First-principles data

Formula  Space group  System  Functional  Remark  Result  experimental value
ZrPI  -  nanosheet  PBEsol  doubtful  conduction band minimum below the vacuum level 4.8 eV  -
B2 PdIn  -  -  SevenNet-l3i5 (machine-learned potential)  -  mean atomic volume 18 A^3/atom  -
tricobalt tetrasulfide  I4₁/amd  Mg on the Co site (6-fold site), substituted fraction x = 1/12  LDA  doubtful  average DOS within approximately ±0.4 eV of the Fermi level 0.703 states/eV per atom  -
VNbCN  P3m1  -  SevenNet-0 (machine-learned potential)  without LO-TO splitting  highest-frequency Γ mode without LO–TO splitting 593 cm⁻¹  -
lead tin oxide Pb₃SnO₄  Pm  nanosheet, layer count 2  PET-MAD-S 1.6+D3(BJ) (machine-learned potential)  -  cleavage energy 0.5 J/m²  -
Sn₃GeSi₂N₈  Pm  C on the N site (site 2 of 8), with 6.25% carbon  PBEsol  -  computed width of the largest electronic gap close to EF 0.238 eV  -
rock-salt ZnO  Fm-3m  H substituting for O, 25% H  PBEsol  -  unit cell dimension a 4.295 Å; ⟨dNN⟩ (dopant site, 6-fold coordination) 2.147 Å; relative variation of the volume per atom 2.107 %  -
anatase titanium dioxide  I4₁/amd  (110) slab, t_film = 6.7 Å  LDA  -  ionization potential 6.7 eV  TiO2 (anatase, I41/amd): ionisation energy = 7.3 eV (valence band maximum relative to vacuum)
intermetallic Fe₂MoNi₂  C2/m  -  PBEsol  doubtful: it includes the strain energy of another functional's geometry  mixing enthalpy with respect to C2/m Fe₃Ni₂ and C2/m Mo₃Ni₂ 50.30 meV atom⁻¹  -
D022 titanium trialuminide  -  Hf on the Ti site, substituted fraction x = 1/9  r²SCAN  -  ΔE_sub 0.2 eV  -
cesium palladium iodide Cs₂PdI₆  I4/mmm  (100) slab, t_film = 9.2 Å  r²SCAN  -  computed band gap 1.1 eV  -
B27 titanium monosilicide  -  (010) slab, t_film = 7.3 Å  PBE  -  specific surface energy 1.9 J/m²  -
Hf3ZrS4Se4  P3m1  -  PBE+D3(BJ)  -  mean atomic volume 23 A^3/atom  -
CuPt-ordered GaAlAs2  R3m  (11-20) surface, 6.0 Å film  PBEsol  -  conduction band minimum below the vacuum level 5.0 eV  -
Si₆SnC₅  P31m  -  PBEsol  doubtful  static εr 17  -
SnGeSSe3  Cm  sheet, 1 layer  r2SCAN+D3(BJ)  doubtful: it includes the strain energy of another functional's geometry  formation energy from the elements -0.3 eV per atom  -
Zr₈C₃N₅  Cm  Si on the C site (site 2 of 3), substituted fraction x = 1/9  PBEsol  -  ΔE_sub 3.3 eV  -
intermetallic Fe₂CoNi  Imm2  (100) slab, t_film = 3.7 Å  PBE  -  specific surface energy 2.2 J/m²  -
wurtzite cadmium telluride  -  -  SCAN  doubtful: it includes the strain energy of another functional's geometry  formation energy from the elements -0.5 eV per atom  CdTe (F-43m): formation enthalpy = -92.47 kJ/mol
W₂MoS₄Se₂  -  P on the Se site (next to 2 Mo and 1 W) in a sheet, substituted fraction x = 1/6  revTPSS  doubtful: it includes the strain energy of another functional's geometry  ΔE_sub 1.5 eV  -
Cu3Au-type TiZn₃  -  (111) slab, t_film = 8.9 Å  PBE  doubtful: it includes the strain energy of another functional's geometry  specific surface energy 1.5 J/m²  -
Ga₄SeS₃  Cm  nanosheet, layer count 3  rev-vdW-DF2  doubtful  conduction band minimum below the vacuum level 4.4 eV  -
TeCrO6  Pm  sheet, 2 layers  PBE+D3(BJ)  doubtful  ionization potential 7.3 eV  -
15R-silicon carbide  -  neutral vacancy on the C sublattice (site 4 of 5), supercell size: 40 atoms  GFN1-xTB (tight binding)  -  computed HOMO-LUMO gap 0.000 eV  -
SnGeSe2  Pmc21  sheet, 2 layers  LDA  doubtful  conduction band minimum below the vacuum level 4.3 eV  -
intermetallic Mn₂CoNi  P4/mmm  -  PET-OMat-S (machine-learned potential)  -  mean atomic volume 12 A^3/atom  -
TiSi₂O₆  C2  P on the O site (site 3 of 3), with 4.17% phosphorus  PBE  -  total spin magnetic moment of the cell 1 μB; maximum local spin moment 0.353 μB  -
lead aluminum niobium oxide Pb₂AlNbO₆  P4/mmm  -  PBEsol  -  computed band gap 0.8 eV  -
Ge₂Sb₄SeTe₇  Cm  nanosheet, thickness 1 layer  LDA  doubtful  conduction band minimum below the vacuum level 4.2 eV  -
Ta₃NbN₄O₄  Cm  C on the N site (next to 1 Nb and 1 Ta), with 12.5% carbon  PBEsol  -  computed width of the largest electronic gap close to EF 1.359 eV; computed HOMO-LUMO gap 0.220 eV  -
Ga₂PAs  P4̄m2  -  rSCAN  -  computed width of the largest electronic gap close to EF 1.298 eV; computed HOMO-LUMO gap 1.298 eV  Ga2PAs (alloy, F-43m): band gap = 2.0 eV (300 K)
Ti₂NbCN₂  Immm  (001) slab, t_film = 13.7 Å  PBEsol  -  computed band gap 0.0 eV  -